Computed values

At the DFT-r2SCAN level, the (100) surface plane of CoCu3Al5 (space group I-4m2) (6.0 Å thick) shows a density of states within about 0.2 eV of the Fermi energy of 0.311 states/eV per atom, a spin polarization ratio near the Fermi energy of 0.48 % and a largest on-site spin moment of 1.073 μB. At the DFT-PBEsol level, magnesium aluminate (space group R3m) shows a formation energy from the elements of -2.99 eV/atom. Experiment gives MgAl2O4 (spinel, Fd-3m) a formation enthalpy of -552.6 kcal/mol (298.15 K, equilibrium). According to r2SCAN+SOC, neutral copper on the magnesium site (Cu_Mg) (next to 1 Cu, 12 Mg and 1 Y) in Mg11YCu (space group C2/m) (relative to the pure elements, supercell of 52 atoms) (remark: doubtful: it includes the strain energy of another functional's geometry) has a defect formation enthalpy ΔH_f of 0.56 eV. At the DFT-r2SCAN level, the (100) surface plane of SrPd4In6 (space group I-42m) (10.5 Å thick) shows a vacuum work function of 4.18 eV. According to DFT-PBEsol, the (100) surface plane of Fe2Co5Si (space group Pbam) (4.8 Å thick) has a vacuum work function of 4.42 eV. At the DFT-PBEsol level, Ti2TaCo3 (space group Imma) shows a compression modulus of 213 GPa. According to DFT-HSE06, a molybdenum-for-phosphorus substitution (Mo_P) in AgCu2PS4 (space group Pmn21) (1 out of 4) has a ΔE_sub of 0.13 eV. At the DFT-HSE06 level, neutral antimony on the phosphorus site (Sb_P) (next to 4 In) in In4GaP3Sb2 (space group I-4m2) (cell size N_atoms = 30) shows a calculated largest E_g near the Fermi energy of 0.662 eV and a calculated gap between the highest occupied and lowest unoccupied levels of 0.662 eV. According to PET-MAD-S 1.6+D3(BJ) (machine-learned potential), a free-standing 2D crystal of WMoS3Te (space group Cm) (1L nanosheet) has a cleaving energy of 0.49 J/m2. At the r2SCAN+rVV10 level, Zr4NiGa (space group P4/mcc) shows a calculated electronic band gap of 0.00 eV. At the PBEsol+D3(BJ) level, the (11-20) surface plane of magnesium nitride (space group R-3c) (8.1 Å thick) shows a calculated electronic band gap of 0.49 eV. Measurements on bulk Mg3N2 (Ia-3) find a band gap of 2.8 eV. At the DFT-PBEsol level, the neutral iodine self-interstitial (I_i) in Cs5Br3I2 (space group C2/m) (relative to the pure elements, supercell of 30 atoms) shows a defect formation enthalpy ΔH_f of 0.45 eV.